ordered HfS$_{1.6}$Se$_{0.4}$ (P$\bar{3}$m1, no. 164), iodine-on-selenium substitution (ISe), sublattice concentration 1/6; PBE+D3(BJ); calculated widest gap near the Fermi level: 0.237 eV; calculated gap between filled and empty levels: 0.000 eV; vs experimental value: undoped HfS1.6Se0.4 (alloy, P-3m1): band gap = 1.73 eV (300 K, optical absorption edge)
Ga$_{2}$AlAs$_{3}$ (P1, no. 1); PBE0@PBE; calculated widest gap near the Fermi level: 2.199 eV; calculated gap between filled and empty levels: 2.199 eV
ordered In$_{0.5}$Ga$_{0.5}$P (P3m1, no. 156), mercury-on-gallium substitution (HgGa), sublattice concentration 1/9; PBE; calculated widest gap near the Fermi level: 0.506 eV; calculated gap between filled and empty levels: 0.000 eV; vs experimental value: undoped In0.5Ga0.5P (alloy, F-43m): band gap = 1.9 eV (298 K, direct, disordered, lattice-matched to GaAs, spectroscopic ellipsometry)
ordered InSe$_{0.75}$S$_{0.25}$ (P3m1, no. 156), neutral selenium vacancy defect (VSe) (site 2 of 3), 32-atom supercell; HSE06@PBE; calculated widest gap near the Fermi level: 0.813 eV; calculated gap between filled and empty levels: 0.813 eV
NaNbSe2 (P63/mmc), under +1.2% of biaxial strain in the (0001) plane; r2SCAN; calculated widest gap near the Fermi level: 0.864 eV; calculated gap between filled and empty levels: 0.680 eV
ZrTiN$_{2}$O (Cc, no. 9), neutral nitrogen vacancy defect (VN) (site 1 of 2), 30-atom supercell; PBE; calculated widest gap near the Fermi level: 0.948 eV; calculated gap between filled and empty levels: 0.000 eV
MgCdZn$_{3}$Se$_{5}$ (Imm2, no. 44), neutral selenium vacancy defect (VSe) (site 5 of 5), 30-atom supercell; HSE06@PBE; calculated widest gap near the Fermi level: 2.128 eV; calculated gap between filled and empty levels: 2.128 eV
ordered PbSe$_{0.8}$Te$_{0.2}$ (C2/m, no. 12), neutral selenium-on-lead antisite (SePb) (site 1 of 3), 30-atom supercell; AM05; calculated widest gap near the Fermi level: 0.213 eV; calculated gap between filled and empty levels: 0.213 eV
Si (I$\bar{4}$3m, no. 217), substitutional phosphorus atom (PSi) (site 2 of 4), with 2.17% phosphorus; PBE; calculated widest gap near the Fermi level: 1.240 eV; calculated gap between filled and empty levels: 0.000 eV; vs experimental value: undoped Si (diamond cubic, Fd-3m): band gap = 1.17 eV (0 K, literature experimental gap versus temperature)
MgZn$_{2}$O$_{3}$ (Cm, no. 8), aluminum-on-zinc substitution (AlZn) (site 1 of 4), sublattice concentration 1/12; PBE+D3; calculated widest gap near the Fermi level: 1.730 eV; calculated gap between filled and empty levels: 0.000 eV; vs experimental value: MgZn2O3 (alloy, P63mc): band gap = 3.99 eV (film, optical transmission)
As2Se3 (C2/m); LDA (remark: doubtful); calculated widest gap near the Fermi level: 0.507 eV; calculated gap between filled and empty levels: 0.507 eV; vs experimental value: As2Se3 (phase not stated): optical gap = 1.78 eV (single crystal, 298 K, photon energy where absorption coefficient is 100 cm-1)
HfTiSn$_{2}$S$_{8}$ (C2/m, no. 12), antimony-on-sulfur substitution (SbS) (next to 1 Hf and 2 Sn), sublattice concentration 1/16; PBE; calculated widest gap near the Fermi level: 0.418 eV; calculated gap between filled and empty levels: 0.000 eV
low quartz (SiO$_{2}$); LDA; calculated widest gap near the Fermi level: 5.766 eV; calculated gap between filled and empty levels: 5.766 eV; vs experimental value: band gap = 9.0 eV (quartz, approximate)
WMoSeTe$_{3}$ (P3m1, no. 156), neutral interstitial oxygen (O$_{i}$), 24-atom supercell; PBE0@PBE; calculated widest gap near the Fermi level: 1.659 eV; calculated gap between filled and empty levels: 1.659 eV
ordered Zr$_{0.5}$Ti$_{0.5}$O$_{2}$ (P2/c, no. 13), vanadium-on-zirconium substitution, sublattice concentration 1/6; HSE06 (remark: doubtful); calculated widest gap near the Fermi level: 3.160 eV; vs experimental value: undoped Zr0.5Ti0.5O2 (alloy, Pbcn): band gap = 3.65 eV (diffuse reflectance at room temperature)
Mo$_{2}$S$_{2}$SeTe (P3m1, no. 156), neutral selenium-on-tellurium antisite (SeTe), 24-atom supercell; PBEsol0; calculated widest gap near the Fermi level: 1.528 eV; calculated gap between filled and empty levels: 1.528 eV
ordered Ga$_{0.5}$Al$_{1.5}$O$_{3}$ (R$\bar{3}$, no. 148); PBE; calculated widest gap near the Fermi level: 4.513 eV; calculated gap between filled and empty levels: 4.513 eV; vs experimental value: Ga0.5Al1.5O3 (alloy, R-3c): band gap = 7.88 eV (film, XPS energy-loss onset)
2H-SiC (P6$_{3}$mc, no. 186), phosphorus-on-silicon substitution (PSi), sublattice concentration 1/18; PBE; calculated widest gap near the Fermi level: 2.313 eV; calculated gap between filled and empty levels: 0.000 eV; vs experimental value: undoped SiC (2H, P63mc): band gap = 3.3 eV (indirect)
ordered Mg$_{0.5}$Zn$_{0.5}$Se (P3m1, no. 156); SCAN; calculated widest gap near the Fermi level: 2.198 eV; calculated gap between filled and empty levels: 2.198 eV
ordered GaTe$_{0.5}$Se$_{0.5}$ (P$\bar{6}$m2, no. 187), neutral interstitial lithium (Li$_{i}$), 32-atom supercell; r²SCAN+D4; calculated widest gap near the Fermi level: 0.670 eV; calculated gap between filled and empty levels: 0.000 eV; vs experimental value: GaTe0.5Se0.5 (alloy, monoclinic, C2/m): band gap = 1.8 eV (nanostructure, photoluminescence)
Sn3SiO8 (Cmmm); LDA; calculated widest gap near the Fermi level: 0.986 eV; calculated gap between filled and empty levels: 0.986 eV
ordered Mg$_{0.4}$Zn$_{0.6}$O (Imm2, no. 44), nitrogen-on-oxygen substitution (NO) (site 3 of 3), with 20% nitrogen; HSE06+D4 (remark: doubtful); calculated widest gap near the Fermi level: 1.751 eV; net spin moment of the cell: 0.500 μB; largest spin moment on one atom: 0.347 μB; vs experimental value: Mg0.4Zn0.6O (alloy, wurtzite, P63mc): optical gap = 4.35 eV (film, 298 K, direct-gap plot, excitonic edge, barrier layer, optical transmittance)
CaCH2O3Cl (C2/m); HSE06@PBE; calculated widest gap near the Fermi level: 5.231 eV; calculated gap between filled and empty levels: 5.231 eV
SeS (P2); PBE+D3(BJ); calculated widest gap near the Fermi level: 0.931 eV; calculated gap between filled and empty levels: 0.931 eV
ordered Ga$_{0.75}$Al$_{0.25}$N (Pm, no. 6); LDA; calculated widest gap near the Fermi level: 2.221 eV; calculated gap between filled and empty levels: 2.221 eV; vs experimental value: Ga0.75Al0.25N (alloy, amorphous): optical gap = 4.1 eV (film, from transmission cutoff near 300 nm, UV-visible transmission)
Ca$_{6}$N$_{2}$SbAs (Fm$\bar{3}$m, no. 225), neutral interstitial oxygen (O$_{i}$), 30-atom supercell; optB86b-vdW; calculated widest gap near the Fermi level: 0.274 eV; calculated gap between filled and empty levels: 0.274 eV
K$_{3}$TaO$_{8}$ (I$\bar{4}$2m, no. 121), titanium-on-tantalum substitution (TiTa), sublattice concentration 1/4; r²SCAN+D3(BJ); calculated widest gap near the Fermi level: 3.098 eV; calculated gap between filled and empty levels: 0.114 eV
TeSe (P2), neutral Se-on-Te antisite (next to 1 Se and 1 Te), 24-atom cell; HSE06; calculated widest gap near the Fermi level: 0.704 eV; calculated gap between filled and empty levels: 0.704 eV; vs experimental value: undoped Se0.5Te0.5 (alloy, P3121): optical gap = 0.75 eV (approximate, nominal composition, optical absorption)
In2AlP2As (Imm2), neutral As vacancy, 30-atom cell; LDA; calculated widest gap near the Fermi level: 0.883 eV; calculated gap between filled and empty levels: 0.000 eV
NaCuSe (P4/nmm, no. 129), neutral interstitial xenon (Xe$_{i}$), 24-atom supercell; HSE06; calculated widest gap near the Fermi level: 0.767 eV; calculated gap between filled and empty levels: 0.767 eV
Ge$_{2}$CO$_{2}$ (I$\bar{4}$m2, no. 119), neutral carbon vacancy defect (VC), 25-atom supercell; HSE06@PBE; calculated widest gap near the Fermi level: 2.546 eV; calculated gap between filled and empty levels: 2.546 eV
Pb$_{3}$S$_{2}$Se (P$\bar{3}$m1, no. 164), neutral selenium vacancy defect (VSe), 24-atom supercell; RPBE (remark: doubtful: the k-points may have missed a band edge, or a crossing of bands); calculated widest gap near the Fermi level: 0.366 eV